Computed values

Sr6AgPt [No. 147] / GGA-PBEsol / density of states within about 0.4 eV of the Fermi level: 0.772 states/eV per atom / energy relative to the R-3 order: 9.676 meV/atom
SrAu5 [No. 191] / r²SCAN / volume: 21.3 Å³ per atom [expt.: volume 21.10 Å³/atom (diffraction)]